Cs₂GeCl₅Br in I4mm, +3% uniaxial strain parallel to [001] by HSE06 → volume per atom 33.4 Å³ per atom
TaS₂ in Fmm2, initial structure Fmm2 by r2SCAN+rVV10 → volume per atom 19.8 Å³ per atom; vs experiment: TaS2 (P63/mmc): volume = 19.18 Å³/atom (diffraction)
Al8P5As3 in Pm by MACE-MPA-0 (machine-learned potential) → volume per atom 21.6 Å³ per atom
YFeCd5 in P4/mmm by PBEsol (remark: not the ground state) → volume per atom 21.4 Å³ per atom
Bi₂Te₃ in P3̄m1, biaxial ε∥ = -1%, (0001) plane by GFN1-xTB (tight binding) → volume per atom 29.8 Å³ per atom; vs experiment: unstrained Bi2Te3 (R-3m): volume = 33.95 Å³/atom (diffraction)
RhAg₃Cu₄ in P2/m, biaxial ε∥ = +1.6%, (001) plane by PET-OMAD-S (machine-learned potential) → volume per atom 14.0 Å³ per atom
Ba2PdAu3Ga4 in P-4m2 by HSE06 → volume per atom 22.7 Å³ per atom
Mo3TaSe4Te4 in Pm by rev-vdW-DF2 → volume per atom 23.4 Å³ per atom
Mg₃S₂Se in R3m by HSE06 → volume per atom 23.9 Å³ per atom
RbGeBiI6 in P312 by HSE06 → volume per atom 48.7 Å³ per atom
TiSn₂PtS₈ in Cm, 4 GPa by r2SCAN+rVV10 → volume per atom 19.3 Å³ per atom
In₄AlP₄Sb in Imm2, biaxial ε∥ = -3%, (001) plane by PET-MAD-S 1.6 (machine-learned potential) → volume per atom 25.5 Å³ per atom